rhombohedral barium titanate by DFT (LDA) -> calculated minimum direct band gap 2.374 eV; vs experiment: BaTiO3 (tetragonal, P4mm): smallest direct gap 3.13 eV (single crystal, 298 K, from k^2 extrapolation, optical absorption edge)
monoclinic SiO2 (silica) (space group C2/c), (001)-plane biaxial strain: -1.5% by hybrid DFT (HSE06) -> calculated minimum direct band gap 7.413 eV; vs experiment: unstrained SiO2 (P42/mnm): optical gap 8.75 eV (single crystal, 290 K, optical absorption threshold)
trigonal AsClMg2 (space group P3m1), +2.4% biaxial strain parallel to (0001), zero out-of-plane strain by PBE+D3(BJ) -> calculated minimum direct band gap 1.400 eV
GaBS2 (space group P-6m2), -1.2% biaxial strain in the (0001) plane by HSE06@PBE -> calculated minimum direct band gap 3.596 eV
HfO2 (space group P42/nmc), +3% biaxial strain in the (110) plane by GW (G0W0 from LDA) -> calculated minimum direct band gap 6.405 eV; vs experiment: unstrained HfO2 (monoclinic, P21/c): smallest direct gap 5.61 eV (powder, 300 K, diffuse reflectance)
zinc-blende AlAs (space group F-43m) by PBE0@PBE -> calculated minimum direct band gap 3.459 eV; vs experiment: smallest direct gap 3.13 eV (Γ point)
rock salt scandium nitride, +3% strain along the [001] axis, no transverse cell relaxation by hybrid DFT (HSE06) (remark: doubtful: the step to a band edge, which was taken from another method's bands, may not hold here) -> calculated minimum direct band gap 2.028 eV; vs experiment: unstrained ScN (rock-salt, Fm-3m): smallest direct gap 2.1 eV
trigonal MoSSe3W (space group P3m1) by LDA (VWN) -> calculated minimum direct band gap 1.473 eV
rhombohedral InO6ScZn3 (space group R3m) by DFT-PBE -> calculated minimum direct band gap 1.284 eV
orthorhombic Ge3O6S (space group Cmcm), 2 GPa by PBE0@PBE -> calculated minimum direct band gap 4.713 eV
Cd6HgTe7 (space group R3m), +3% uniaxial strain along [0001], other dimensions held by DFT-PBE (remark: doubtful: the gap is so narrow that the bands may be crossed or inverted) -> calculated minimum direct band gap 0.109 eV
tetragonal ordered Ge0.5Si0.5O2 (space group I4_1md) by DFT (LDA) -> calculated minimum direct band gap 2.947 eV
tetragonal Ge2NaO6Y (space group P4/mmm), 8 GPa by GW (G0W0 from PBE) -> calculated minimum direct band gap 4.594 eV
rhombohedral CsNbF6 (cesium hexafluoroniobate) (space group R-3) by GW (G0W0 from PBE) -> calculated minimum direct band gap 9.702 eV
CsCl-type CsF (space group Pm-3m) by GW (G0W0 from PBE) -> calculated minimum direct band gap 9.006 eV
ZnO (zinc oxide) by PW91 -> calculated minimum direct band gap 0.768 eV; vs experiment: band gap 3.37 eV (wurtzite, bulk)
3C-silicon carbide by hybrid DFT (HSE06) -> calculated minimum direct band gap 6.024 eV; vs experiment: smallest direct gap 6.0 eV (cubic, 300 K)
rhombohedral Al3As3InP (space group R3m) by DFT-PBE -> calculated minimum direct band gap 0.899 eV
spinel cadmium indate (space group Fd-3m), (001)-plane biaxial strain: +0.8% by revPBE -> calculated minimum direct band gap 1.030 eV
LuBi2O4Cl (space group P4/mmm) by TASK -> calculated minimum direct band gap 2.854 eV
tetragonal InN4Sc2Y (space group P4mm), 5 GPa by hybrid DFT (HSE06) -> calculated minimum direct band gap 1.420 eV
hexagonal B7InP8 (space group P-6m2) by vdW-DF-cx (remark: doubtful: the gap is so narrow that the bands may be crossed or inverted) -> calculated minimum direct band gap 0.247 eV
tetragonal ordered Sc0.5Al0.5N (space group P4/mmm), +2.4% biaxial strain parallel to (100), zero out-of-plane strain by hybrid DFT (HSE06) -> calculated minimum direct band gap 1.811 eV
NaBiZr2O6 (space group P4/mmm) by optB88-vdW -> calculated minimum direct band gap 2.382 eV